Calculated properties

| crystal | space group | system | measured | theory | remark | ionization potential (IP) [eV] |
|---|---|---|---|---|---|---|
| (1 0 0) rutile GeO2 surface | P42/mnm, no. 136 | 6.6 Å film | - | rSCAN | - | 8.95 |
| ferroelectric LiTaO3 | R3c | (11-20) surface, 10.3 Å film | - | PBE | - | 6.76 |
| Pb3HgSeTe3 | Amm2 | (010) surface, 18.2 Å film | - | PBE | - | 4.50 |
| orthorhombic SnSe | Pnma, no. 62 | free-standing 2D crystal, 4 layers | SnSe (orthorhombic (GeS-type, Pnma)): ionisation energy = 4.92 eV ((100) face, XPS secondary cut-off) | HSE06@PBE | - | 4.63 |
| Si2N2O | Cmc21 | (110) surface, 4.7 Å film | - | PBE | - | 6.93 |
| (11-20) In2AsSb surface | R3m, no. 160 | 8.9 Å film | - | PBE+D3(BJ) | - | 4.63 |
| (1 1 0) ZnMgO2 surface | P4/mmm, no. 123 | 4.3 Å film | - | HSE06 | - | 5.64 |
| alpha-Ga2O3 | R-3c | (0001) surface, 9.0 Å film | - | HSE06@PBE | - | 8.28 |
| (1 1 0) zinc-blende AlP surface | - | 5.8 Å film | - | PBE | - | 5.58 |
| (0 1 0) Zn2BeS2Te surface | Imm2, no. 44 | 3.9 Å film | - | PBE+D3(BJ) | - | 4.68 |
| wurtzite AlN | P63mc | (10-10) surface, 8.1 Å film | AlN (P63mc): ionisation energy = 9.5 eV (air-exposed epitaxial film, unchanged after sputter and anneal, synchrotron ARUPS) | PBEsol | - | 5.78 |
| GaAs | - | slab cut parallel to the (10-10) plane, about 10 Å thick | - | HSE06@PBE | - | 5.24 |
| (0 0 1) β-AlGaO3 surface | - | 11.1 Å film | - | PBEsol | - | 6.70 |
| (11-20) AlB2N3 surface | P3m1, no. 156 | 6.9 Å film | - | PBEsol | - | 5.15 |
| (11-20) Al2CaSi2 surface | P-3m1, no. 164 | 4.2 Å film | - | PBE | - | 4.40 |
| 6R-PbI2 | R-3m, no. 166 | free-standing 2D crystal, 2 layers | - | r²SCAN+rVV10 | - | 6.55 |
| BiSb3SeTe5 | Cm, no. 8 | free-standing 2D crystal, 2 layers | - | HSE06 | - | 4.88 |
| (11-20) InBNP surface | P3m1, no. 156 | 10.1 Å film | - | PBE | - | 4.60 |
| (0 0 1) Si surface | - | 4.1 Å film, hydrogen-capped | - | PBE | - | 5.67 |
| BiSbSe3 | R3m, no. 160 | free-standing 2D crystal, 2 layers | - | r²SCAN+rVV10 | doubtful | 5.72 |
| TiHf2S6 | - | neutral Hf_Ti in a sheet, 36-atom cell | - | HSE06 | - | 6.68 |
| (11-20) Sr2OS surface | R-3m, no. 166 | 5.9 Å film | - | PBEsol | - | 3.88 |
| Bi2Sb4Se6Te3 | - | free-standing 2D crystal | - | PBEsol | - | 5.44 |
| (11-20) Al2NP surface | P3m1, no. 156 | 5.2 Å film | - | LDA | - | 5.48 |